Computed values

| Compound | Space group | Theory | Result | observed |
|---|---|---|---|---|
| BaSrZrPdO6 | F-43m, #216 | LDA | max. Γ phonon freq. (computed cell) 813.7 cm^-1 | - |
| BaSi2 | P6/mmm | M06-SX | mean atomic volume 25 Å^3/atom | volume = 26.87 Å³/atom (diffraction) |
| Mg3AuN | Pm-3m, #221 | TM | ΔHf -0.6 eV/atom | - |
| B2Sc3N5 | R3m, #160 | MACE-MPA-0 (machine-learned potential) | mean atomic volume 11 Å^3/atom | - |